{"compound": "BaO6SbScSr", "space_group": "F-43m", "method": "GGA-PBEsol", "static dielectric constant": 36.5}
{"compound": "Ba3O7Sr4", "space_group": "Immm", "method": "GGA-PBEsol", "formation energy [eV/atom]": -2.69}
{"compound": "ordered SnS0.4Se0.6", "space_group": "R-3m", "method": "optB88-vdW", "remark": "doubtful: it includes the strain energy of another functional's geometry", "formation energy [eV/atom]": -0.52}
{"compound": "In2SSn", "space_group": "I-42d", "system": "+0.75% [110] uniaxial strain", "method": "r²SCAN", "lowest optical phonon at the zone centre (negative if imaginary) [cm⁻¹]": 42.75}
{"compound": "Mg4SSeTe2", "space_group": "Amm2", "method": "r²SCAN", "remark": "without LO-TO splitting", "highest zone-center phonon [cm-1]": 303}
{"compound": "CsLaS2", "space_group": "R3m", "method": "PET-MAD-S 1.6 (machine-learned potential)", "volume [Å³/atom]": 32.7}
{"compound": "Br3CaIn", "space_group": "Cmcm", "method": "MACE-MPA-0 (machine-learned potential)", "volume [Å³/atom]": 34.3}
{"compound": "As4GePb2Sn", "space_group": "I-4", "method": "HSE", "formation energy [eV/atom]": 0.07}
{"compound": "V2Co3Ni", "space_group": "Cmmm", "method": "WC", "calculated band gap [eV]": 0.00}
{"compound": "NiTe", "space_group": "R-3m", "system": "+2% [1-100] uniaxial strain", "method": "rVV10", "lowest optical phonon at the zone centre (negative if imaginary) [cm⁻¹]": 71.97}
{"compound": "Cu2SbSn", "space_group": "R-3m", "method": "GGA-PBEsol", "elastic constant C44 [GPa]": 23.12}
{"compound": "Cd2S3SeZn2", "space_group": "P3m1", "method": "GGA-PBEsol", "remark": "without LO-TO splitting", "highest zone-center phonon [cm-1]": 331}
{"compound": "Bi3GaSe6", "space_group": "R3m", "method": "vdW-DF3-opt2", "volume [Å³/atom]": 26.9}
{"compound": "WC-type CMo", "method": "DFT-LDA", "lowest optical phonon at the zone centre (negative if imaginary) [cm⁻¹]": 560.8}
{"compound": "N2TeZr2", "space_group": "P6_3/mmc", "system": "(0001) plane strained biaxially by +2%", "method": "GGA-PBEsol", "lowest optical phonon at the zone centre (negative if imaginary) [cm⁻¹]": 70.16}
{"compound": "Bi2NbO10Ta", "space_group": "Amm2", "method": "HSE", "calculated smallest direct gap [eV]": 3.174, "shear modulus (Hill average) [GPa]": 19.89, "Young's modulus (Hill average) [GPa]": 54.67, "Poisson's ratio (Hill average)": 0.374, "longitudinal speed of sound in a polycrystal [km/s]": 4.196, "transverse speed of sound in a polycrystal [km/s]": 1.882}
{"compound": "Co2GaHf", "space_group": "P4/mmm", "system": "(001) plane strained biaxially by +3%", "method": "r²SCAN", "volume [Å³/atom]": 13.5}
{"compound": "CdHg2Se2Te", "space_group": "Imm2", "method": "GGA-PBEsol", "remark": "without LO-TO splitting", "highest zone-center phonon [cm-1]": 179}
{"compound": "LiNbO3-type MgO3Ti", "space_group": "R3c", "system": "+2% uniaxial deformation along [11-20], cell otherwise fixed", "method": "GGA-PBEsol", "static dielectric constant": 24.6, "measured": "unstrained MgO3Ti (R-3): static permittivity = 16 (ceramic, at 1 MHz)"}
{"compound": "In3GaP3Sb", "space_group": "Pmm2", "method": "r²SCAN", "formation energy [eV/atom]": -0.31}
{"compound": "Li3YSc2S3Te3", "space_group": "P31m", "system": "+0.8% biaxial strain in the (10-10) plane", "method": "GGA-PBEsol", "lowest optical phonon at the zone centre (negative if imaginary) [cm⁻¹]": 59.75}
{"compound": "CaCuPtSi2", "space_group": "I-4m2", "system": "(001) plane strained biaxially by -1.2%", "method": "r2SCAN+SOC", "density of states within about 0.2 eV of the Fermi level [states/eV per atom]": 0.436, "energy relative to the unstrained cell [meV/atom]": 2.668, "mean in-plane stress, positive in tension [GPa]": -2.117}
{"compound": "AgCuMgSiTe4", "space_group": "I-4", "system": "with the lattice vectors of AgCuCdSiTe4", "method": "PET-OMat-S (machine-learned potential)", "lowest optical phonon at the zone centre (negative if imaginary) [cm⁻¹]": 40.54}
{"compound": "AsS3Zn", "space_group": "C2/m", "system": "(001) plane strained biaxially by +0.5%", "method": "DD-r2SCANH", "calculated band gap [eV]": 2.98}
{"compound": "ordered Hf1.5Ti0.5Rh", "space_group": "P4/mmm", "method": "PET-MAD-S 1.6 (machine-learned potential)", "formation energy [eV/atom]": -0.61}
{"compound": "Ni2Si2V", "space_group": "P4/mbm", "method": "r²SCAN", "density of states within about 0.2 eV of the Fermi level [states/eV per atom]": 0.643}
{"compound": "GaRh6Sn4Zn", "space_group": "P6/mmm", "method": "HSE", "bulk modulus [GPa]": 147}
{"compound": "AlCoGe", "space_group": "P4/nmm", "method": "PET-OMat-S (machine-learned potential)", "elastic constant C44 [GPa]": 54.85, "Poisson's ratio (Hill average)": 0.281, "longitudinal speed of sound in a polycrystal [km/s]": 5.741, "transverse speed of sound in a polycrystal [km/s]": 3.166, "elastic Debye temperature [K]": 432.6}
{"compound": "HfSn2Te8Zr", "space_group": "I-4m2", "method": "r2SCAN+SOC", "density of states within about 0.4 eV of the Fermi level [states/eV per atom]": 0.338}
{"compound": "As2Ba3H3SbZn3", "space_group": "R3", "method": "HSEsol", "electron effective mass [m_e]": 0.19}
{"compound": "ordered Hf0.75Ti0.25O2", "space_group": "Immm", "system": "with the lattice vectors of Hf3SiO8", "method": "GGA-PBEsol", "remark": "without LO-TO splitting", "highest zone-center phonon [cm-1]": 863}
{"compound": "ottemannite Sn2S3", "space_group": "Pnma", "system": "-1% biaxial strain in the (001) plane", "method": "DFT-LDA", "calculated band gap [eV]": 0.25, "measured": "unstrained Sn2S3 (Pnma): band gap = 1.14 eV (powder, optical measurement)"}